AlCZr2 MAX phase
functional: DFT (PBE)
remark: doubtful: it includes the strain energy of another functional's geometry
enthalpy of formation: -0.72 eV per atom

La2O7Zr2 pyrochlore
functional: PW91
remark: doubtful: it includes the strain energy of another functional's geometry
enthalpy of formation: -3.63 eV per atom
measured: formation enthalpy -4102 kJ/mol (powder, 298 K, high-temperature oxide melt drop solution calorimetry)

AlAs5Ga2In2 in R3m
functional: r2SCAN+D3(BJ)-ATM
remark: doubtful: it includes the strain energy of another functional's geometry
enthalpy of formation: -0.42 eV per atom

CuO in P4_2/mmc
functional: PBE+D3
remark: doubtful: it includes the strain energy of another functional's geometry
enthalpy of formation: -0.53 eV per atom
measured: CuO (C2/c): formation enthalpy -155 kJ/mol (298 K, rounded value given as exercise data)

δ-GaSe in P63mc, sheet, 1 layer
functional: r2SCAN+D3(BJ)
remark: doubtful: it includes the strain energy of another functional's geometry
enthalpy of formation: -0.64 eV per atom

Cl2HfN2Zr in R3m
functional: SevenNet-l3i5+D3(BJ) (machine-learned potential)
enthalpy of formation: -1.96 eV per atom

PdPtSi in I-4m2
functional: SevenNet-l3i5 (machine-learned potential)
remark: doubtful
enthalpy of formation: -0.72 eV per atom

Se4SnZr in P2/m
functional: DFT (PBEsol)
remark: doubtful: it includes the strain energy of another functional's geometry
enthalpy of formation: -0.79 eV per atom

Al2GeMn2Pb in P4mm
functional: PBE+rVV10L
remark: doubtful: it includes the strain energy of another functional's geometry
enthalpy of formation: 0.07 eV per atom

O2PbSn in Pmm2
functional: MACE-MPA-0 (machine-learned potential)
remark: doubtful: it includes the strain energy of another functional's geometry
enthalpy of formation: -1.34 eV per atom

K2NaSb in P6_3mc
functional: DFT (PBEsol)
enthalpy of formation: -0.38 eV per atom

GeSi4 in C2
functional: DFT (PBEsol)
enthalpy of formation: 0.01 eV per atom

Mo4S4SeTe3 in P3m1
functional: PBE+D3(BJ)
enthalpy of formation: -0.63 eV per atom

Cl4Hf in P2/c
functional: DFT-LDA
remark: doubtful: it includes the strain energy of another functional's geometry
enthalpy of formation: -2.04 eV per atom
measured: formation enthalpy -991 kJ/mol

TiSiC2 in R3m
functional: LAK
remark: doubtful: it includes the strain energy of another functional's geometry
enthalpy of formation: -0.17 eV per atom

O3Pb2Sn in P2_1/m
functional: rev-vdW-DF2
enthalpy of formation: -1.32 eV per atom

CsMgBr3 in P63/mmc
functional: DFT (PBE)
enthalpy of formation: -1.76 eV per atom

HfZrN2 in P-6m2
functional: vdW-DF-cx
remark: doubtful: it includes the strain energy of another functional's geometry
enthalpy of formation: -2.15 eV per atom

AlO3Sc in R3c
functional: r2SCAN meta-GGA
remark: doubtful: it includes the strain energy of another functional's geometry
enthalpy of formation: -3.57 eV per atom

PtYZn in I4mm
functional: DFT (PBEsol)
enthalpy of formation: -0.75 eV per atom

GeO6Ti2 in C222
functional: SevenNet-l3i5+D3(BJ) (machine-learned potential)
enthalpy of formation: -2.49 eV per atom

GeO2Zn in Pm
functional: DFT-LDA
remark: doubtful: it includes the strain energy of another functional's geometry
enthalpy of formation: -1.38 eV per atom

Br3Fe4P3Sr2 in Amm2
functional: PET-OMat-S (machine-learned potential)
enthalpy of formation: -0.60 eV per atom

S3Sb4Te3 in C2/m, sheet, 1-layer slab
functional: PET-MAD-S 1.6+D3(BJ) (machine-learned potential)
enthalpy of formation: -0.15 eV per atom

K4S4Se in P-43m
functional: MACE-MPA-0 (machine-learned potential)
enthalpy of formation: -0.68 eV per atom

Cd2HgS8Zn5 in Pm
functional: PET-OMat-S (machine-learned potential)
enthalpy of formation: -0.67 eV per atom

beta-SiZr in Cmcm
functional: DFT (PBE)
remark: doubtful: it includes the strain energy of another functional's geometry
enthalpy of formation: -0.94 eV per atom
measured: SiZr (FeB type, Pnma): formation enthalpy -37 kcal/mol, or -0.802 eV/atom (298 K)

O6Si2Sn in C222
functional: DFT-LDA
remark: doubtful: it includes the strain energy of another functional's geometry
enthalpy of formation: -2.51 eV per atom

Mo3NaS3 in P6_3/m
functional: SevenNet-0+D3(BJ) (machine-learned potential)
enthalpy of formation: -0.86 eV per atom

SrPd5 in P6/mmm
functional: DFT (PBE)
enthalpy of formation: -0.37 eV per atom

WC-type NV
functional: DFT (PBEsol)
enthalpy of formation: -1.41 eV per atom
measured: NV (Fm-3m): formation enthalpy -217.2 kJ/mol, or -1.126 eV/atom (298 K)

Cl4FeK in P2_1/c
functional: r2SCAN meta-GGA
enthalpy of formation: -1.53 eV per atom